## pentavanadium trisilicide(111) slab (I4/mcm)
DFT (r2SCAN) results
surface energy: 2.6 J/m2

## Lu4SiS3 (I4/mmm)
DFT (PBEsol) results
volume: 20 Å³/atom

## Ag2InAlSeS3 (P1)
DFT (r2SCAN) results
net magnetic moment: 0.0 μB/atom

## copper indium tin sulfide (CuInSnS4) (I-4), neutral In-site vacancy (VIn)
DFT (r2SCAN) results
change of the net moment by a vacancy: 3 μB

## Th(TeO3)2 (P21/c)
DFT (r2SCAN) results
volume: 16 Å³/atom

## indium tellurate (P321), neutral O-site vacancy (VO), O-rich conditions
r²SCAN+rVV10 results
formation energy: 3.3 eV

## hafnium titanium nitride (HfTi2N4) (Cmcm)
DFT (r2SCAN) results
formation energy: -1.8 eV/atom

## Au-Zn compound Au9Zn4 (I4/m)
DFT (r2SCAN) results
formation energy: -0.2 eV/atom

## Sc3GeS2 (Immm)
DFT (r2SCAN) results
formation energy: -1.8 eV/atom

## V-Fe-Co compound VFe4Co (P4/mmm)
DFT (r2SCAN) results
volume: 12 Å³/atom

## lanthanum niobate (I4_1/a)
DFT (r2SCAN) results
static dielectric constant: 17
experimental value: LaNbO4 (C2/c): static permittivity = 19.3 (powder, microwave dielectric measurement)

## Cu4Al3Sb(SO4)8 (C2/m)
r²SCANh results
formation energy: -1.6 eV/atom

## zinc molybdenum oxide (Zn2Mo3O8) (P6_3mc)
hybrid DFT (HSE06) results
net magnetic moment: 0.0 μB/atom

## Ba2Pd (Pnma), (010) surface
DFT (r2SCAN) results
surface energy: 0.4 J/m2

## lithium iron chloride (LiFeCl4) (P2_1/c)
r²SCAN+U+rVV10 results
formation energy: -1.4 eV/atom

## Ag3PS4 (Pmn21), interstitial Mg
r²SCAN, against HSE06's band edges results
defect's donor level, below the conduction-band bottom: 0.92 eV
defect's deepest level, from the nearer band edge: 0.92 eV

## yttrium scandium nitride (Y5ScN6) (C2/m), Nb on the Y site (NbY)
a hydrogen-like model (on r²SCAN's band mass) results
remark: a hydrogen-like estimate
defect's donor level by HSE06, below the conduction-band bottom: 0.00 eV
defect's deepest level by HSE06, from the nearer band edge: 0.00 eV

## Tm10S19 (P42/n)
hybrid DFT (HSE06) results
remark: 4f levels left out
theoretical band gap: 1.2 eV

## titanium ruthenium silicide (Ti3Ru4Si) (R-3m), (10-11) slab
DFT (r2SCAN) results
surface energy: 3.0 J/m2

## titanium gallium carbide (Ti4Ga3C6) (P6_3/mmc)
DFT (r2SCAN) results
net magnetic moment: 0.0 μB/atom

## CNSOF5 (P-1), (-121) surface
r²SCAN+rVV10 results
surface energy: 0.1 J/m2

## Sb3TeSe2 (P-3m1)
r²SCAN+D4 results
remark: without spin-orbit coupling
theoretical band gap: 0.0 eV

## durangite (NaAl(AsO4)F), (11-2) slab
r²SCAN+rVV10 results
surface energy: 1.1 J/m2

## Cs-Au-Sn compound Cs2Au3Sn2 (R-3m)
DFT (r2SCAN) results
volume: 45 Å³/atom